Simulation summary

When HfZr [P-6m2] (-1.5% biaxial strain in the (0001) plane) is calculated with r²SCAN, the V/N is 22.4 Å3/atom.
We ran PBEsol+D3(BJ)-ATM on ZrGeO4 [#119] ((110)-plane biaxial strain: +3%) and found that its V/N is 12.6 Å3/atom. As measured, unstrained ZrGeO4 (I41/a) has a volume of 10.41 Å³/atom (diffraction).
We ran HSE on GaAlN2 [#26] (uniaxial [010] strain of -1%) and found that its theoretical Eg^dir is 4.429 eV.
When Li2HgGa2As [#156] is calculated with GGA-PBEsol, the density of states N(E) averaged over approximately EF ± 0.2 eV is 0.188 states/eV per atom.